First-principles data

r²SCAN predicts that Ca$_2$O$_5$Tl$_2$ (Cmcm) has a formation energy per atom of -1.87 eV atom⁻¹.

r²SCAN gives orthorhombic CoMnSi a volume per atom of 12.0 Å³ per atom. In the lab, it shows a volume of 12.34 Å³/atom (diffraction).

r²SCAN+rVV10 predicts that AlTiNS2 (C2/m) has a volume per atom of 16.8 Å³ per atom.

r²SCAN gives AlGeN$_3$Zn (P6$_1$) a magnetic moment of 0.00 μB/atom.

r²SCAN+rVV10 gives molybdenum monosulfide (Pm) a volume per atom of 17.2 Å³ per atom.

r²SCAN+rVV10 gives Nb$_2$S$_3$ (P2$_1$/m) a magnetic moment of 0.00 μB/atom.

r²SCAN+rVV10 predicts that CdFKO (P6$_3$mc) has a magnetic moment of 0.00 μB/atom.

r²SCAN predicts that the (110) surface of CoLaNi$_4$ (Cmmm) has a specific surface energy of 1.73 J m-2.

HSE predicts that Ba2Sr4ReTc5O18 (I4/mmm) has a ρ of 7.00 g/cm^3 and a decomposition energy (negative if stable) of 12 meV/atom.

r²SCAN predicts that Be$_2$Ni (P$\bar{3}$m1) has a ρ of 5.00 g/cm^3, a decomposition energy (negative if stable) of 42 meV/atom, an atomization energy per atom of 4.39 eV atom⁻¹ and an electronic density of states at the Fermi level N(E$_F$) of 0.28 per eV per atom.

r²SCAN gives Ir5Bi (P21/m) a ρ of 17.26 g/cm^3, a decomposition energy (negative if stable) of 50 meV/atom, an atomization energy per atom of 6.28 eV atom⁻¹ and an electronic density of states at the Fermi level N(E$_F$) of 0.77 per eV per atom.

r²SCAN gives the (111) surface of τ-Al$_3$B$_6$Co$_{20}$ (same orientation, cut at a different position) a specific surface energy of 2.29 J m-2.

r²SCAN predicts that kyanite (Al$_2$O$_5$Si) has a ρ of 3.67 g/cm^3, a decomposition energy (negative if stable) of -6 meV/atom and an atomization energy per atom of 6.46 eV atom⁻¹. As measured, it has a density of 3.6 g/cm³ (kyanite).

r²SCAN gives CuGaNiSc (F$\bar{4}$3m) a formation energy per atom of -0.46 eV atom⁻¹.

r²SCAN gives C$_2$MoTi (R$\bar{3}$m) a ρ of 6.78 g/cm^3, a decomposition energy (negative if stable) of 108 meV/atom, an atomization energy per atom of 6.91 eV atom⁻¹ and an electronic density of states at the Fermi level N(E$_F$) of 0.08 per eV per atom.

r²SCAN gives AlB$_4$NO$_6$ (F$\bar{4}$3m) a magnetic moment of 0.00 μB/atom.

r²SCAN predicts that B$_2$Cu$_3$Si$_3$ (P$\bar{1}$) has a magnetic moment of 0.00 μB/atom.

r²SCAN+rVV10 gives thallium bismuth ditelluride (R$\bar{3}$m) a volume per atom of 34.7 Å³ per atom.

r²SCAN+U+rVV10 gives AsFO$_4$V (Pna2$_1$) a largest local moment of 0.81 μ_B, a magnetization of 0.11 T and an energy of the lowest non-ferromagnetic order relative to the ferromagnetic state of 1 meV per magnetic atom.

r²SCAN predicts that BaY2S4 (Cmcm) has a magnetic moment of 0.00 μB/atom.

r²SCAN gives the (21-31) surface of La2Pd17 (R-3m) a specific surface energy of 1.51 J m-2.

HSE predicts that VO (Pbcm) has a magnetic moment of 0.00 μB/atom.

r²SCAN+U gives maricite-type AgMnO$_4$V a largest local moment of 4.15 μ_B, a magnetization of 0.00 T and an energy of the lowest non-ferromagnetic order relative to the ferromagnetic state of -5 meV per magnetic atom.

PBEsol+DMFT at 600 K with a fixed double counting predicts that VPd4Cu3 (Im-3m) (double counting: fixed, bands: pbesol, kelvin: 600) has a spectral weight on magnetic ions normalised to the total at the poorer edge of the DMFT energy gap, assigned 0 if there is no gap or a broad band sets it of 0.00 %.

r²SCAN+rVV10 predicts that Ga$_2$GeTe$_4$ (Pnma) has a magnetic moment of 0.00 μB/atom.

HSE06+D3 predicts that CoGa$_2$Te$_6$V (P$\bar{3}$m1) has a ρ of 6.44 g/cm^3.

r²SCAN gives As$_5$Ba$_3$LaW (P$\bar{1}$) a formation energy per atom of -1.13 eV atom⁻¹.

HSE gives ClFeLiMoO$_4$ (P2$_1$/m) a formation energy per atom of -1.92 eV atom⁻¹.

r²SCAN+rVV10 gives PaRb$_2$Te$_6$Ti (Fm$\bar{3}$m) a shear modulus μ of 19 GPa and an E of 51 GPa.

r²SCAN gives Pt$_3$Ta (Pm$\bar{3}$m) a shear modulus μ of 67 GPa and an E of 186 GPa.

r²SCAN+rVV10 predicts that AlFeSb (P4/nmm) has a formation energy per atom of -0.09 eV atom⁻¹.

r²SCAN predicts that B$_3$K$_2$Na$_3$ (P$\bar{1}$) has a ρ of 1.14 g/cm^3, a decomposition energy (negative if stable) of 98 meV/atom, an atomization energy per atom of 2.90 eV atom⁻¹ and an electronic density of states at the Fermi level N(E$_F$) of 0.40 per eV per atom.